Crystal; Symmetry; Functional; Shear modulus [GPa]; Young's modulus [GPa]; experiment
Pt2Ni; P-3m1; DFT-r2SCAN; 86; 228; -
BaB2O4; Pbcn; DFT-r2SCAN; 31; 79; "BaB2O4 (β, R3): Young's modulus = 30 GPa; BaB2O4 (phase not stated): shear modulus = 11 GPa"
InNi4Mg; F-43m; DFT-r2SCAN; 57; 152; -
Sc3SbTe3; P-3; r2SCAN+rVV10; 31; 75; -
In2Mg9O12; C2/m; DFT-r2SCAN; 98; 245; -
CeZr2N4; Cmcm; DFT-r2SCAN; 111; 281; -
BiPb2TlLi8O12; P2; DFT-r2SCAN; 47; 121; -
CsSe4S5; P-1; r2SCAN+rVV10; 7; 19; -
SnCs6O; C2/m; r2SCAN+rVV10; 1; 3; -
δ-AlO2H; Pmn2_1; DFT-r2SCAN; 150; 350; shear modulus = 145.2 GPa (single crystal, Brillouin scattering)
AcB2C; R-3m; DFT-r2SCAN; 93; 225; -
AuReWTi; P4/nmm; DFT-r2SCAN; 93; 248; -
Ga2MgTe4; Pc; DFT-r2SCAN; 16; 41; -
MgBa2Li6O6; R-3; DFT-r2SCAN; 41; 104; -
Ag7Po6; Pmm2; DFT-r2SCAN; 9; 25; -
NiPt3; P-1; DFT-r2SCAN; 84; 225; -
WHf16Mg15N32; Pmm2; DFT-r2SCAN; 161; 385; -
Bi2Rh3Sc2; I4/mmm; DFT-r2SCAN; 31; 79; -
Ba8Hf6O21; P1; DFT-r2SCAN; 71; 179; -
MnBaP2O7; P-1; r2SCAN+U; 28; 72; -
Zn2PtMg; I4/mmm; DFT-r2SCAN; 51; 134; -
AlZn2CdNaSe5; P2_12_12_1; DFT-r2SCAN; 22; 56; -
LiY2SbO6; P21/c; DFT-r2SCAN; 60; 153; -
TlFeBO6N; R3; r2SCAN+U+rVV10; 18; 47; -